Computed values

| compound | symmetry | functional | mean atomic volume [A^3/atom] | measured |
|---|---|---|---|---|
| tetragonal HgRb2O2 | I4/mmm | r2SCAN+rVV10 | 24 | volume = 24.39 Å³/atom (diffraction) |
| tetragonal GaIr2Nb2As | P-4m2 | r²SCAN | 18 | - |
| orthorhombic IrGaSe | Pmn2_1 | r²SCAN | 18 | - |
| tetragonal PdHgRb2F6 | P4/mbm | r²SCAN | 17 | - |
| tetragonal HgCsF3 | P4/mmm | r²SCAN | 19 | HgCsF3 (Pm-3m): volume = 19.09 Å³/atom (diffraction) |
| rhombohedral CmBO3 | R-3c | r2SCAN+rVV10 | 13 | - |
| triclinic Mn3Y2N4 | P-1 | r²SCAN | 13 | - |
| rhombohedral H6O2NaAl3F12 | R-3m | r2SCAN+rVV10 | 11 | - |